Simulation summary

Cr3Si-type V3As by PBEsol -> phonon-limited resistivity along the most conductive direction at room temperature 60.66 μΩ·cm, resistivity anisotropy ρ_max/ρ_min 1.00, phonon-limited electrical resistivity at 77 K from the Ziman formula 4.59 μΩ·cm, phonon-limited TCR at room temperature 0.406 % per K, Drude relaxation time at room temperature 14.5 fs, Drude plasma frequency ω_p from PBEsol 2.36 eV
Nd2Pt4Al3 (space group Cmce) by r2SCAN -> phonon-limited resistivity along the most conductive direction at room temperature 68.10 μΩ·cm
BaCuSi (space group P63/mmc), spin-orbit: if heavy by r2SCAN -> phonon-limited resistivity along the most conductive direction at room temperature 20.81 μΩ·cm, resistivity anisotropy ρ_max/ρ_min 5.21, phonon contribution to the resistivity at 77 K from Ziman's formula with the r2SCAN functional and any spin-orbit coupling (SOC) correction 4.50 μΩ·cm, (1/ρ)(dρ/dT) of the phonon-limited resistivity at room temperature in r2SCAN with any SOC correction 0.364 % per K, electron Drude lifetime τ_D at room temperature from r2SCAN, with spin–orbit correction if any 8.4 fs, bare plasma frequency from the r2SCAN functional, after any correction for spin-orbit effects 4.52 eV
NiCoScSi3 (space group I4/mmm, tetragonal) by PBEsol -> phonon-limited resistivity along the most conductive direction at room temperature 28.90 μΩ·cm, resistivity anisotropy ρ_max/ρ_min 2.43, phonon-limited electrical resistivity at 77 K from the Ziman formula 3.96 μΩ·cm, phonon-limited TCR at room temperature 0.389 % per K, Drude relaxation time at room temperature 11.1 fs, Drude plasma frequency ω_p from PBEsol 3.50 eV
Ba2N (dibarium nitride) (space group R-3m, rhombohedral) by r2SCAN -> phonon-limited resistivity along the most conductive direction at room temperature 45.16 μΩ·cm
Sc3Se4 (space group Cmmm, orthorhombic) by r2SCAN -> phonon-limited resistivity along the most conductive direction at room temperature 26.78 μΩ·cm
MoTi3C3 (space group Cmcm, orthorhombic) by r2SCAN -> phonon-limited resistivity along the most conductive direction at room temperature 31.23 μΩ·cm
Sc2BiSe (space group P-6m2) by r2SCAN -> phonon-limited resistivity along the most conductive direction at room temperature 34.70 μΩ·cm, resistivity anisotropy ρ_max/ρ_min 1.01, electrical resistivity due to phonon scattering at 77 K, calculated with Ziman's formula and the r2SCAN functional 4.78 μΩ·cm, r2SCAN phonon-limited TCR at room temperature 0.368 % per K, Drude relaxation time at room temperature (r2SCAN) 14.9 fs, Drude plasma frequency calculated with r2SCAN 3.06 eV
Bi8Pt3Rh (space group P2/m, monoclinic) by PBEsol -> phonon-limited resistivity along the most conductive direction at room temperature 17.85 μΩ·cm, resistivity anisotropy ρ_max/ρ_min 1.37, phonon-limited electrical resistivity at 77 K from the Ziman formula 4.16 μΩ·cm, phonon-limited TCR at room temperature 0.344 % per K, Drude relaxation time at room temperature 14.1 fs, Drude plasma frequency ω_p from PBEsol 4.20 eV
Fe2Pt3Al (space group P4/mmm) by PBEsol -> phonon-limited resistivity along the most conductive direction at room temperature 6.09 μΩ·cm, average transport spin polarization P (phonon scattering only) 83 %, magnitude of the mean phonon-limited current spin polarization 83 %, maximum spin polarization of the phonon-limited current over all directions 83 %
Ga2NiSc (space group Cmcm, orthorhombic) by r2SCAN -> phonon-limited resistivity along the most conductive direction at room temperature 14.20 μΩ·cm
ScO (scandium monoxide) (space group Pmmn, orthorhombic) by r2SCAN -> phonon-limited resistivity along the most conductive direction at room temperature 24.88 μΩ·cm
GaCdLa (space group C2/m, monoclinic) by PBEsol -> phonon-limited resistivity along the most conductive direction at room temperature 50.85 μΩ·cm, resistivity anisotropy ρ_max/ρ_min 1.69, phonon-limited electrical resistivity at 77 K from the Ziman formula 13.55 μΩ·cm, phonon-limited TCR at room temperature 0.344 % per K, Drude relaxation time at room temperature 10.3 fs, Drude plasma frequency ω_p from PBEsol 2.70 eV
rock-salt ZrC (space group Fm-3m) by PBEsol -> phonon-limited resistivity along the most conductive direction at room temperature 16.07 μΩ·cm, resistivity anisotropy ρ_max/ρ_min 1.00, phonon-limited electrical resistivity at 77 K from the Ziman formula 0.79 μΩ·cm, phonon-limited TCR at room temperature 0.515 % per K, Drude relaxation time at room temperature 29.6 fs, Drude plasma frequency ω_p from PBEsol 3.21 eV
Cu5Ca (space group P6/mmm, hexagonal) by PBEsol -> phonon-limited resistivity along the most conductive direction at room temperature 3.84 μΩ·cm, resistivity anisotropy ρ_max/ρ_min 1.71, phonon-limited electrical resistivity at 77 K from the Ziman formula 0.86 μΩ·cm, phonon-limited TCR at room temperature 0.360 % per K, Drude relaxation time at room temperature 21.5 fs, Drude plasma frequency ω_p from PBEsol 6.54 eV
Fe3Pd4 (space group I4/mmm) by PBEsol -> phonon-limited resistivity along the most conductive direction at room temperature 2.70 μΩ·cm, average transport spin polarization P (phonon scattering only) 89 %, magnitude of the mean phonon-limited current spin polarization 89 %, maximum spin polarization of the phonon-limited current over all directions 94 %
PdTb2Sb4 (space group P-4m2, tetragonal) by r2SCAN -> phonon-limited resistivity along the most conductive direction at room temperature 25.07 μΩ·cm, resistivity anisotropy ρ_max/ρ_min 6.70, electrical resistivity due to phonon scattering at 77 K, calculated with Ziman's formula and the r2SCAN functional 7.15 μΩ·cm, r2SCAN phonon-limited TCR at room temperature 0.345 % per K, Drude relaxation time at room temperature (r2SCAN) 8.2 fs, Drude plasma frequency calculated with r2SCAN 4.14 eV
Nb3B3C (space group Cmcm, orthorhombic) by PBEsol -> phonon-limited resistivity along the most conductive direction at room temperature 19.29 μΩ·cm, resistivity anisotropy ρ_max/ρ_min 2.33, phonon-limited electrical resistivity at 77 K from the Ziman formula 2.45 μΩ·cm, phonon-limited TCR at room temperature 0.429 % per K, Drude relaxation time at room temperature 12.2 fs, Drude plasma frequency ω_p from PBEsol 4.06 eV
Y4GeS3 (space group I4/mmm, tetragonal) by r2SCAN -> phonon-limited resistivity along the most conductive direction at room temperature 20.37 μΩ·cm
Sc5Ge3 (space group P6_3/mcm, hexagonal) by PBEsol -> phonon-limited resistivity along the most conductive direction at room temperature 84.56 μΩ·cm, resistivity anisotropy ρ_max/ρ_min 1.04, phonon-limited electrical resistivity at 77 K from the Ziman formula 12.10 μΩ·cm, phonon-limited TCR at room temperature 0.371 % per K, Drude relaxation time at room temperature 19.3 fs, Drude plasma frequency ω_p from PBEsol 1.72 eV
Zr3Ge2 (space group P4/mbm, tetragonal) by PBEsol -> phonon-limited resistivity along the most conductive direction at room temperature 29.87 μΩ·cm, resistivity anisotropy ρ_max/ρ_min 1.21, phonon-limited electrical resistivity at 77 K from the Ziman formula 4.83 μΩ·cm, phonon-limited TCR at room temperature 0.367 % per K, Drude relaxation time at room temperature 11.5 fs, Drude plasma frequency ω_p from PBEsol 3.55 eV
NbTi3C4 (space group Cmmm, orthorhombic) by r2SCAN -> phonon-limited resistivity along the most conductive direction at room temperature 15.22 μΩ·cm
NbZrC2 (space group R-3m, rhombohedral) by PBEsol -> phonon-limited resistivity along the most conductive direction at room temperature 16.91 μΩ·cm, resistivity anisotropy ρ_max/ρ_min 1.17, phonon-limited electrical resistivity at 77 K from the Ziman formula 1.45 μΩ·cm, phonon-limited TCR at room temperature 0.468 % per K, Drude relaxation time at room temperature 8.5 fs, Drude plasma frequency ω_p from PBEsol 5.56 eV
ScTi3N4 (space group Pm-3m) by PBEsol -> phonon-limited resistivity along the most conductive direction at room temperature 15.56 μΩ·cm, resistivity anisotropy ρ_max/ρ_min 1.00, phonon-limited electrical resistivity at 77 K from the Ziman formula 1.07 μΩ·cm, phonon-limited TCR at room temperature 0.446 % per K, Drude relaxation time at room temperature 6.6 fs, Drude plasma frequency ω_p from PBEsol 6.88 eV; vs experiment: Ti0.75Sc0.25N (alloy, Fm-3m): plasma energy = 6.7 eV (film, spectroscopic ellipsometry)
Ge5Se6 (space group C2/m, monoclinic) by PBEsol -> phonon-limited resistivity along the most conductive direction at room temperature 99.18 μΩ·cm, resistivity anisotropy ρ_max/ρ_min 1.13, phonon-limited electrical resistivity at 77 K from the Ziman formula 21.02 μΩ·cm, phonon-limited TCR at room temperature 0.346 % per K, Drude relaxation time at room temperature 4.9 fs, Drude plasma frequency ω_p from PBEsol 3.09 eV
Zr5Al2C3 (space group R-3m) by r2SCAN -> phonon-limited resistivity along the most conductive direction at room temperature 21.23 μΩ·cm
SmRuGe (space group P4/nmm) by r2SCAN -> phonon-limited resistivity along the most conductive direction at room temperature 54.14 μΩ·cm
In3Pd4Sr2 (space group Cmce, orthorhombic) by r2SCAN -> phonon-limited resistivity along the most conductive direction at room temperature 28.57 μΩ·cm
Ag4Mg3 (space group I4/mmm, tetragonal) by r2SCAN -> phonon-limited resistivity along the most conductive direction at room temperature 4.62 μΩ·cm
ZnSr4 (space group I4/mmm, tetragonal) by r2SCAN -> phonon-limited resistivity along the most conductive direction at room temperature 21.49 μΩ·cm
Co2TmGe2 (space group I4/mmm, tetragonal) by PBEsol -> phonon-limited resistivity along the most conductive direction at room temperature 11.42 μΩ·cm, resistivity anisotropy ρ_max/ρ_min 2.08, phonon-limited electrical resistivity at 77 K from the Ziman formula 2.79 μΩ·cm, phonon-limited TCR at room temperature 0.364 % per K, Drude relaxation time at room temperature 18.4 fs, Drude plasma frequency ω_p from PBEsol 3.90 eV
Hf3ZrN (space group Cm) by PBEsol -> phonon-limited resistivity along the most conductive direction at room temperature 67.62 μΩ·cm, resistivity anisotropy ρ_max/ρ_min 2.23, phonon-limited electrical resistivity at 77 K from the Ziman formula 17.95 μΩ·cm, phonon-limited TCR at room temperature 0.361 % per K, Drude relaxation time at room temperature 20.3 fs, Drude plasma frequency ω_p from PBEsol 1.52 eV